According to r2SCAN, cubic thallium hexafluorosilicate (Tl2SiF6) (Fm-3m, no. 225) has an electronic dielectric constant of 2.54, an ionic contribution to the dielectric constant of 9.67, an index of refraction (n) of 1.59, an optical birefringence of 0.000, a normal-incidence reflectivity from ε∞ of 0.052 and an electronic polarisability of 12.2 Å³ per formula unit. In the lab, Tl2SiF6 (Fm-3m) shows a refractive index of 1.546 (powder, at 589 nm, grain immersion in white light).
At the r2SCAN+U and HSE06 level, rhombohedral As1 Cu1 Ni2 O6 (R3, no. 146) shows an electronic dielectric constant of 9.86, an ionic contribution to the dielectric constant of 8.67, an index of refraction (n) of 3.14, an optical birefringence of 0.297, a normal-incidence reflectivity from ε∞ of 0.267 and an electronic polarisability of 17.1 Å³ per formula unit.